Computed values

According to CAM-B3LYP, SnSi3Ge6 in Cm has a theoretical band-gap energy of 3.26 eV.
According to r2SCAN0, HfTiS4 in P-3m1 has a theoretical lowest direct band-gap energy E_dir of 2.171 eV.
At the DFT (LDA) level, AlHg2AgSe3S in No. 8 shows a formation enthalpy of -0.45 eV atom⁻¹.
At the DSH level, AgCdIrH6 in F-43m shows a theoretical band-gap energy of 4.17 eV.
According to HLE17, YIn2Sc2N5 in No. 166 has a theoretical lowest direct band-gap energy E_dir of 1.674 eV.
At the PET-OMat-S (machine-learned potential) level, Li2O in No. 136 (-1.2% isotropic strain within the (110) plane) shows a volume of 9.4 Å³/atom. When unstrained Li2O (Fm-3m) is measured, the volume is 8.23 Å³/atom (diffraction).
According to SOGGA11, NbW2Sb in No. 131 has a volume of 17.5 Å³/atom.
At the DFT-PBEsol level, CsKNa2Te2 in P4mm shows a volume of 36.9 Å³/atom.
According to PET-OMat-S (machine-learned potential), ordered Al1.5Ga0.5SbBi in No. 42 (-3% axial strain along [010] at fixed cross-section) has a lowest zone-centre optic mode frequency (negative when imaginary) of 45.57 cm-1.
According to PET-OMAD-S (machine-learned potential), MoHfZr in No. 156 (remark: without LO-TO splitting) has a highest Γ-point phonon frequency of 169 cm-1.
At the DFT (r2SCAN) level, SnScTe in No. 129 (-0.5% isotropic strain within the (001) plane) shows a density of states within about 0.2 eV of the Fermi energy of 0.441 states/eV per atom, a ΔE vs. the undeformed cell of 0.597 meV atom⁻¹ and a mean in-plane stress (negative in compression) of -0.832 GPa.
At the PET-OMat-S (machine-learned potential) level, InAuPd2 in No. 123 shows an isotropic shear modulus μ (Hill approximation) of 47.80 GPa, a polycrystalline Young's modulus (Hill) of 128.3 GPa, an elastic tensor component C11 of 184.3 GPa, an elastic tensor component C12 of 104.0 GPa, an elastic tensor component C13 of 116.2 GPa and an elastic tensor component C33 of 179.5 GPa.
At the r2SCAN+rVV10 level, Cu3K2CsAs2 in No. 166 shows an electron effective mass of 0.32 m₀.
At the hybrid DFT (HSE06) level, YIn2ScO6 in P1 shows a theoretical band-gap energy of 4.07 eV.
According to DFT (r2SCAN), SnHgCu2Se3Te in No. 8 has a density of states within about 0.4 eV of the Fermi energy of 0.132 states/eV per atom.
According to rVV10, MnPb2I6 in No. 162 has a bulk modulus B of 18 GPa.
At the DFT (r2SCAN) level, Ba2AgN in R3m shows an electron effective mass of 0.27 m₀.
At the hybrid DFT (HSE06) level, VCu2 in P6/mmm shows a theoretical band-gap energy of 0.00 eV.
According to r2SCAN+rVV10, PbBrI in No. 11 (+2% isotropic strain within the (100) plane) has a longest center-to-vertex distance in the Pb coordination polyhedron of 3.239 Å and a strain component in the direction normal to (100) of -2.326 %.
At the DFT-PBEsol level, B1 YP shows a volume of 22.0 Å³/atom. In experiments on it, the volume is 22.57 Å³/atom (diffraction).
According to hybrid DFT (HSE06), AgIrTi4 in No. 123 has a volume of 16.3 Å³/atom.
According to PET-OMat-S (machine-learned potential), In3Al2P2Sb3 in R3m (+3% uniaxial strain along [1-100]) has a ΔE vs. the undeformed cell of 4.181 meV atom⁻¹ and a longitudinal stress in uniaxial tension (+) or compression (−) of 1.525 GPa.
At the hybrid DFT (HSE06) level, GaZn2Hf3 in No. 123 shows a theoretical band-gap energy of 0.00 eV.
According to hybrid DFT (HSE06), Lu2C3N6 in No. 12 (at the lattice parameters of Y2C3N6) has a theoretical band-gap energy of 3.64 eV.